| Compound | Space group | System | Theory | Formation energy [eV per atom] | measured |
|---|---|---|---|---|---|
| CrB4 | Pnnm | - | r²SCAN | -0.27 | - |
| ordered Mg0.8Zn0.2Se | Cmc21 | - | HSE06 | -1.30 | - |
| D022 NbAl3 | - | - | r²SCAN+rVV10 | -0.48 | - |
| SbPOF8 | P21/c | - | HSE06+D3 | -2.45 | - |
| RbSb | P212121 | - | HSE06 | -0.49 | formation enthalpy = -100 kJ/mol (298.15 K, National Bureau of Standards selected value) |
| alpha-Zn3V2O8 | - | - | r²SCAN | -2.16 | - |
| HgAl2Te4 | I-4 | - | r²SCAN+rVV10 | -0.46 | - |
| Rb2WO4 | Pnma | - | r²SCANh | -2.33 | - |
| DyPaO4 | P4/mmm | - | HSE06 | -3.89 | - |
| Co2Si-type Sr2Ge | - | - | HSE06 | -0.58 | - |
| NiVO4 | C2/m | - | HSE06 | -1.77 | - |
| Th3Sb2As2 | I213 | - | r²SCAN+rVV10 | -1.29 | - |
| Ce2Co2Ge2C | C2/m | - | r²SCAN | -0.55 | - |
| Bi2NiMnO6 | P21/c | - | r²SCAN | -1.49 | - |
| GaGe3C3N | Pm | - | r²SCAN | 0.17 | - |
| MnPd7 | Fm-3m | - | r²SCAN+rVV10 | -0.20 | - |
| Na2GeS3 | P21/c | - | r²SCAN | -1.00 | - |
| ZrMo7 | P4/mmm | - | r²SCAN | -0.01 | - |
| Zn3Hf2O7 | Cmc21 | - | r²SCAN | -2.62 | - |
| Mn4FeGe | C2/m | without spin polarization | r²SCAN | 0.47 | - |
| YPdAl4Ge2 | R-3m | - | r²SCAN | -0.61 | - |
| V5S8 | C2/m | - | r²SCAN | -1.20 | - |
| Cd3(AsO4)2 | P21/c | - | r²SCAN+rVV10 | -1.45 | Cd3(AsO4)2 (phase not stated): formation enthalpy = -1934.3 kJ/mol (298.15 K) |
| Hf4ZrN6 | C2/m | - | r²SCAN | -1.90 | - |
| GeSb3Se6 | R3 | - | rev-vdW-DF2 | -0.13 | - |
| Sc2UO6 | P42/mnm | - | r²SCAN | -3.62 | - |
| Sc4GeTe3 | P2/c | - | r²SCAN | -1.27 | - |
| ordered In0.5GaAl0.5O3 | Pna21 | - | r²SCAN | -2.29 | - |
| CuV2(PO4)3 | R-3c | - | r²SCAN+U | -2.32 | - |
| TiTa3C4 | Pm-3m | - | r²SCAN | -0.81 | - |
| Ta3VO8 | Cm | - | r²SCAN | -2.86 | - |
| Nd4HgTe3 | Cmmm | - | r²SCAN+rVV10 | -1.44 | - |